Simulation summary

With PBEsol+SOC, we obtain for MnGaSn in I4/mmm, No. 139 a DOS within ~0.2 eV of E_F of 0.516 states/eV per atom, a highest spin magnetic moment among all atomic sites of 2.307 Bohr magnetons and a largest absolute orbital contribution to an atom's magnetic moment of 0.031 Bohr magnetons.
Calculations on Sc replacing Ca (Sc(Ca)) in SrCaRh2Ge2 in P4mm, No. 99 (1 in 4) with HSE yield a DOS within ~0.4 eV of E_F of 0.422 states/eV per atom.
Calculations on the (110) surface of Mg4ScSe5 in I4/mmm (10.8 Å film) with GGA-PBEsol yield a surface energy per unit area of 0.44 J m⁻².
Calculations on P replacing Cu (P(Cu)) in orthorhombic copper germanium selenide (1 in 10) with MACE-MPA-0 (machine-learned potential) yield a substitution energy of 2.05 eV.
With HSE, we obtain for a freestanding sheet of Cu2CrS4 in I-42m, No. 121 (1 layer) an electron affinity of 4.73 eV.
With r²SCAN, we obtain for FeCo4Pd6Cu in Pmm2, No. 25 a volume of 13.4 Å³ per atom.
Calculations on a freestanding sheet of PtV2S6 with optB86b-vdW yield a DOS within ~0.4 eV of E_F of 0.236 states/eV per atom.
Calculations on Fe4Pt3Pd2 in C2/m, No. 12 with r²SCAN+rVV10 yield a magnetization M of 1.62 μ_B/atom.
With r²SCAN, we obtain for a (110)-oriented ZrNb3C2N2 surface in P4/mmm, No. 123 (11.1 Å film) (remark: doubtful) a DOS within ~0.2 eV of E_F of 0.336 states/eV per atom.
Calculations on Lu4PtCd in F-43m, No. 216 with LDA (VWN) yield a calculated energy gap between occupied and unoccupied states of 0.000 eV.
Calculations on a freestanding sheet of In2Ga2Se3Te in Pm, No. 6 (2 layers) with r²SCAN+D3(BJ) yield an average distance from each atom to its closest neighbor of 2.581 Å, a geometric thickness (center to center of the outermost atoms) of 13.68 Å and a mean spacing of neighbouring layers of 8.239 Å.
Calculations on a (100)-oriented MgY2Ga2 surface in P4/mbm, No. 127 (3.7 Å film) with HSE (remark: doubtful: it includes the strain energy of another functional's geometry) yield a surface energy per unit area of 1.37 J m⁻².
With HISS, we obtain for a (110)-oriented Ga2V2O7 surface in C2/m, No. 12 (9.7 Å film) a magnetization M of 0.18 μ_B/atom.
Calculations on Ba2AuSi in R3m, No. 160 with BEEF-vdW (remark: doubtful: it includes the strain energy of another functional's geometry) yield an enthalpy of formation of -0.48 eV atom⁻¹.
With PET-OMAD-S (machine-learned potential), we obtain for Sc2AuAl3 in P63/mmc a lowest optical-branch frequency at the BZ center (negative for an imaginary mode) of 63.27 cm-1.
Calculations on Na replacing Ge (Na(Ge)) in GeBi2Te4 in R-3m, No. 166 (1 in 4) with LDA (remark: doubtful: it includes the strain energy of another functional's geometry) yield a substitution energy of -1.07 eV.
Calculations on Ta2Ru3Rh3 in Pm, No. 6 with rVV10 yield a volume of 15.1 Å³ per atom.
Calculations on a neutral Pt antisite on the Rh site (Pt(Rh)) in YScRhPt in P4mm, No. 99 (32-atom cell, from the pure elements) with r²SCAN yield a defect formation enthalpy ΔH_f of -0.62 eV.
Calculations on a (001)-oriented LaIrIn2 surface in Cmcm, No. 63 (4.1 Å film) with r²SCAN yield a surface energy per unit area of 1.18 J m⁻².
Calculations on Y4InS3 in I4/mmm, No. 139 with PET-MAD-S 1.6 (machine-learned potential) yield an enthalpy of formation of -1.80 eV atom⁻¹.
Calculations on Sr4As2Te in I41/amd with LC-ωPBE yield a calculated largest spacing between adjacent energy levels near the Fermi level of 6.120 eV and a calculated energy gap between occupied and unoccupied states of 6.120 eV.
Calculations on a (10-10)-oriented MgZn2O3 surface in P-3m1, No. 164 (7.8 Å film) with HSE12s yield a calculated direct band gap of 2.760 eV. Experiment gives MgZn2O3 (alloy, P63mc) a band gap of 3.99 eV (film, optical transmission).
Calculations on the (0001) surface of Fe2Co3 in R-3m (4.0 Å film) with LDA yield a work function φ of 4.65 eV.
With optB88-vdW, we obtain for a (110)-oriented NaCl-type tin monoselenide surface (10.5 Å film) a surface energy per unit area of 0.52 J m⁻².